compound	symmetry	functional	resistivity at 300 K [μΩ cm]	observed
C14 zirconium dialuminide	P6<sub>3</sub>/mmc	DFT-r2SCAN	35.3	-
HfSiAs	P4/nmm	DFT-r2SCAN	18.2	-
Rh3InSnSb	P-6m2	DFT-PBEsol	8.7	-
Heusler Zn<sub>2</sub>MgY	-	DFT-PBEsol	11.7	-
D022 ZrAl3	I4/mmm	DFT-r2SCAN	11.2	-
AlScC	Cmcm	DFT-PBEsol	17.4	-
YbCuGe	P63/mmc	DFT-r2SCAN	31.4	-
Al<sub>5</sub>PdNiLa	Imm2	DFT-r2SCAN	13.2	-
Ti2AlC MAX phase	P63/mmc	DFT-PBEsol	11.3	resistivity 36 μΩ cm (211 MAX phase, 300 K)
In<sub>2</sub>Mg<sub>3</sub>Li	P-62m	DFT-PBEsol	15.0	-
Ga<sub>2</sub>Mg<sub>2</sub>La	I4/mmm	DFT-r2SCAN	23.0	-
Ta<sub>3</sub>CAs<sub>2</sub>	P6<sub>3</sub>/mmc	DFT-r2SCAN	22.8	-
CsCl-type osmium monosilicide	-	DFT-r2SCAN	4.6	-
MgLi<sub>9</sub>B<sub>9</sub>	P-6m2	DFT-r2SCAN	11.3	-
Ca<sub>3</sub>NaN	R3m	DFT-PBEsol	10.9	-
copper disulfide	Pa-3	DFT-PBEsol	31.7	-
V<sub>4</sub>TiB<sub>4</sub>P<sub>3</sub>	P-6m2	DFT-PBEsol	19.1	-
GaNb<sub>2</sub>Sb<sub>3</sub>	P-4m2	DFT-PBEsol	48.5	-
IrSrGe<sub>3</sub>	I4mm	DFT-r2SCAN	28.2	-
Nb<sub>2</sub>CN	P-6m2	DFT-PBEsol	18.7	-
HfSiS	P4/nmm	DFT-r2SCAN	16.9	resistivity 33 μΩ cm (PbFCl-type tetragonal, single crystal, in the basal plane, 300 K, electrical transport)
Nb<sub>3</sub>N<sub>4</sub>	Amm2	DFT-PBEsol	60.4	-
NbGeSb	P4/nmm	DFT-PBEsol	35.2	-
AuBaGe	Imm2	DFT-PBEsol	46.6	-
Ti4InC2S	P-6m2	DFT-PBEsol	17.1	-
YTe	P63/mmc	DFT-PBEsol	45.7	-
CsCl-type HgHo	-	DFT-r2SCAN	33.1	-
Zr<sub>2</sub>CSe MAX phase	P6<sub>3</sub>/mmc	DFT-r2SCAN	18.2	resistivity 157 μΩ cm (211 MAX phase, hexagonal, ceramic, 98.3% dense, 293.15 K, four-probe)
La<sub>2</sub>H<sub>5</sub>	P4/mmm	DFT-r2SCAN	68.2	-
B11 AuTi	-	DFT-PBEsol	15.4	-
BeTaB	P-6m2	DFT-PBEsol	15.1	-
L10 CdPd	-	DFT-PBEsol	3.2	-